DFT results

According to r2SCAN, V2W2B3C (Cm) has a DOS near EF (about ±0.4 eV) of 0.447 states/eV per atom. At the PBEsol level, Sr2LaTe3 (P-3m1) shows an E_f of -1.67 eV atom⁻¹. At the TM level, MgPb2SnSe4 (C2/m) (remark: doubtful: it includes the strain energy of another functional's geometry) shows an E_f of -0.69 eV atom⁻¹. At the PBEsol level, CoNi4Ag3 (Cmmm) shows a ρ of 10.06 g/cm3, an average distance from each atom to its closest neighbor of 2.556 angstrom, a unit-cell parameter a of 7.274 angstrom, a lattice parameter b of 7.600 angstrom, a c-axis length of 3.688 angstrom and a mean bond length at the Ni site for 12-fold coordination of 2.623 angstrom. According to r2SCAN, ordered Sn0.4Ge0.2Si0.4 (P-1) has a DOS near EF (about ±0.4 eV) of 0.067 states/eV per atom. At the HISS+SOC level, CaMgLaAg(110) surface (P4mm) (slab thickness = 8.0 Å) shows a calculated electronic band gap of 0.00 eV. At the PBEsol+DMFT level, SrMnSi (P4/nmm) shows a calculated electronic band gap of 0.00 eV. At the HISS level, lanthanum replacing gadolinium in fergusonite gadolinium tantalate (C2/c) (1-in-4 replacement) shows a calculated max. energy gap near EF of 6.388 eV, a calculated energy of the lowest unoccupied state relative to the highest occupied state of 6.388 eV, a net μ_spin per cell of 21 μB and a largest single-site spin moment (m_max) of 6.938 μB. According to HSE06, a (100) film of Ti2In5 (about 10 Å thick, with Ga for the outermost In) has a DOS near EF (about ±0.2 eV) of 0.374 states/eV per atom, a spin polarization around the Fermi energy of -6.74 % and a largest single-site spin moment (m_max) of 1.317 μB. At the r2SCAN level, the (11-20) surface of YMn2Si (R3m) (7.7 Å film) (remark: doubtful) shows a DOS near EF (about ±0.2 eV) of 0.654 states/eV per atom, a spin polarization around the Fermi energy of 2.83 % and a largest single-site spin moment (m_max) of 3.176 μB. According to r2SCAN, BaSbO3 (C2/m) has a ρ of 6.704 g/cm3, an average distance from each atom to its closest neighbor of 2.197 angstrom, a unit-cell parameter a of 10.37 angstrom, a lattice parameter b of 5.987 angstrom, a c-axis length of 6.005 angstrom and a β (conventional cell) of 125.3 deg. At the r2SCAN level, BaMgGe(110) surface (P213) (slab thickness = 5.1 Å) shows a surface energy γ of 0.57 J m⁻². According to LDA, CaIrO3-type magnesium metagermanate(110) surface (slab thickness = 5.4 Å) has a calculated electronic band gap of 2.05 eV. When bulk MgGeO3 (Pbca) is measured, the optical gap is 5.68 eV (polycrystal, 295 K, diffuse reflectance). According to TASK, rhenium replacing magnesium in magnesium metasilicate post-perovskite (Cmcm) (x_Re = 25%) has a net μ_spin per cell of 1 μB and a largest single-site spin moment (m_max) of 0.806 μB. According to r2SCAN, a neutral antimony self-interstitial in ordered Ga0.375Al0.625Sb (R3m) (48-atom supercell, elemental reference states) has a formation energy of 3.42 eV. According to MACE-MPA-0 (machine-learned potential), MgRh2Bi4 (R-3m) has a lowest optical phonon frequency at Γ (imaginary shown as negative) of 40.43 1/cm.